GGA-PBE predicts that Mg2PtIn2 (Pn-3m) has an atomic volume of 25 Å^3/atom.
r2SCAN+U predicts that CaWO4 (I4_1/a, tetragonal) has an atomic volume of 13 Å^3/atom. Experiment gives it a volume of 13.02 Å³/atom (298 K, diffraction).
HSE06 predicts that MgBeH4 (Cmcm, orthorhombic) has a calculated bandgap of 4.1 eV.
r2SCAN with spin-orbit coupling predicts that Tl2CdSnTe4 (I-42m, tetragonal) (temperature: 300, doping: 20) has an inertial (conductivity) effective mass at 300 K with 10²⁰ electrons/cm³ of 0.28 mₑ, a peak thermoelectric power factor (PF) for electrons at 300 K with a constant relaxation time of 10 fs of 10.5 μW/(cm K²), a maximum n-type power factor along the best axis at 300 K (τ = 10 fs) of 11.1 μW/(cm K²), a p-type conductivity mass at 300 K and a doping level of 10²⁰ cm⁻³ of 0.53 mₑ, a maximum p-type power factor at 300 K (τ = 10 fs) of 3.3 μW/(cm K²) and a best-axis power factor S²σ at optimal hole doping at 300 K for a relaxation time of 10 fs of 4.3 μW/(cm K²).